Simulation summary

Task: estimate the DFT-r2SCAN result for TaPd$_{3}$ intermetallic in Pmmn (lattice parameters set to TaNi$_{3}$ values).
Answer: calculated E$_{g}$ 0.00 eV

Q: What does DFT-HSE06 give for the molybdenum lead oxide Mo$_{3}$PbO$_{8}$ in Immm?
A: The calculated E$_{g}$ is 0.00 eV.

Task: estimate the DFT-r2SCAN result for CaCePd2As2 in Pmma (-1.6% uniaxial strain along [001]).
Answer: calculated E$_{g}$ 0.00 eV

Q: What does r2SCAN+SOC give for Al3 Co1 Hf1 Ni2 Zr2 in Amm2 (biaxially strained by -2% in the (001) plane)?
A: The calculated E$_{g}$ is 0.00 eV.

Task: estimate the DFT-HSE06 result for MgCd2ZnSe4 in P1.
Answer: calculated E$_{g}$ 2.14 eV

Q: What does DFT-PBEsol give for FeNiLi2 in P4mm?
A: The calculated E$_{g}$ is 0.00 eV.

Task: estimate the TPSS result for C$_{2}$H$_{3}$AuClN in P2$_{1}$/m (0.5 GPa).
Answer: calculated E$_{g}$ 3.32 eV

Q: What does MGGAC give for the calcium tin bismuth antimonide Ca$_{2}$Sn$_{4}$BiSb$_{3}$ in Pm?
A: The calculated E$_{g}$ is 0.00 eV.

Q: What does DFT-HSE06 give for Ca2Li2STeF2 in P4mm?
A: The calculated E$_{g}$ is 2.70 eV.

Task: estimate the SG4 result for TaPd$_{6}$Al intermetallic in P4/mmm (+2% [001] uniaxial strain).
Answer: calculated E$_{g}$ 0.00 eV

Task: estimate the DD-PBE0 result for the cadmium beryllium selenide Cd$_{3}$BeSe$_{4}$ in R3m.
Answer: calculated E$_{g}$ 1.85 eV

Task: estimate the DD-r2SCANH result for phosphorus trifluoride (PF$_{3}$) in P6$_{3}$ (4 GPa).
Answer: calculated E$_{g}$ 10.17 eV

Task: estimate the B1WC result for Mg1 Pb3 Se3 Te1 in Pmm2.
Answer: calculated E$_{g}$ 0.73 eV

Q: What does DSH give for Cs2 Cu1 K1 Rb2 Sb2 in R$\bar{3}$m (biaxially strained by +2% in the (10$\bar{1}$0) plane)?
A: The calculated E$_{g}$ is 1.48 eV.

Q: What does DFT-HSE06 give for vanadium aluminum carbide (V$_{2}$AlC) in R3m?
A: The calculated E$_{g}$ is 0.00 eV.
In experiments on V2AlC (MAX phase, P63/mmc), the band gap is 0 eV (a metal, no gap).

Task: estimate the r2SCAN+D3(BJ) result for 1T-NbS2 in P-3m1 (+1% uniaxial strain along [11-20]).
Answer: calculated E$_{g}$ 0.00 eV
In the lab, unstrained NbS2 (P63/mmc) shows a band gap of 0 eV (a metal, no gap).